Simulation summary

At the r2SCAN meta-GGA level, Hf4AlP in I422 shows a magnitude of the Al quadrupole coupling constant of 16.9 MHz, a highest-frequency Al NQR line of 5.07 MHz, a principal EFG component Vzz at the P site of 2.15 ×10²¹ V/m² and a ηQ(P) of 0.00.
According to r2SCAN meta-GGA, MgPt2Zn2 in No. 127 has a closest Pt–Zn contact distance of 2.53 angstrom and a Mg–Mg nearest-neighbor distance of 2.86 angstrom.
According to r2SCAN meta-GGA, BaRuIrAs2 in No. 119 has a density of states at the Fermi energy including spin-orbit interaction of 0.42 per eV per atom.
At the r2SCAN meta-GGA level, Pd3Ge in No. 140 shows a mean atoms-in-molecules (AIM) basin volume for Pd of 15.5 Å3 and a mean atoms-in-molecules (AIM) basin volume for Ge of 12.9 Å3.
According to r2SCAN+rVV10, r-boron nitride has a band gap pressure coefficient of -66.2 meV/GPa, a calculated ∂Eg/∂(ln V) of 2.36 eV, a calculated dE_g^dir/d ln V of -0.40 eV and a B of 35.6 GPa. Measurements on it find a bulk modulus of 33.4 GPa (rhombohedral, energy-dispersive XRD). Measurements on BN (P63/mmc) find a pressure slope of the gap of -36 meV/GPa (for the indirect gap, from the optical absorption edge).
At the r2SCAN+rVV10 level, Fr2NaPuAt6 in No. 225 shows an E_form of -1.3 eV atom⁻¹.
At the r2SCAN with spin–orbit coupling level, C7H6N4S in P-1 shows a valence-band spin splitting of 0.00 meV, a coefficient α of the SOC-induced valence-band spin splitting of 0.00 eV Å, a SOC-induced conduction-band spin splitting of 0.00 meV and a conduction-band spin-splitting coefficient α of 0.00 eV Å.
At the r2SCAN meta-GGA level, Ac2HgOsO8 in No. 12 shows an occupation n_5d per Hg atom of 9.6, a mean energy of the filled mercury 5d states measured from the valence band edge of -5.50 eV, an occupation n_6d per Ac atom of 1.0, a mean energy of the filled actinium 6d states measured from the valence band edge of -2.67 eV, an occupation n_5f per Ac atom of 0.4 and a mean energy of the filled actinium 5f states measured from the valence band edge of -2.11 eV.
At the r2SCAN+rVV10 level, the Mössbauer hyperfine parameters of 151Eu in Na3Ca2EuBiSb2 in No. 38 shows a Eu isomer shift relative to EuF3 of -11.7 mm/s, a quadrupolar coupling constant at the Eu nucleus of 13.49 mm/s, a principal EFG component Vzz at the Eu site of 10.7 ×10²¹ V/m² and a ηQ(Eu) of 0.06.
At the r2SCAN shifted to the HSE06 gap with spin–orbit coupling level, RbBiClF3 in No. 12 shows a direct absorption onset at α = 1 μm⁻¹ of 4.77 eV, a calculated absorption threshold measured from the band-gap energy of 0.07 eV, a direct absorption onset at α = 10 μm⁻¹ of 4.80 eV, a coefficient of direct absorption for 589 nm light of 0.00 per μm and an ideal solar cell efficiency for a 0.5 μm thick absorber with direct absorption only of 0.0 %.
According to r2SCAN meta-GGA, Ca2Pt4Si3As in No. 115 has a ρλ along the worst axis of 62.7 ×10⁻¹⁶ Ω m².
According to r2SCAN+rVV10, P4O7S in No. 2 has a calculated energy band gap of 4.3 eV.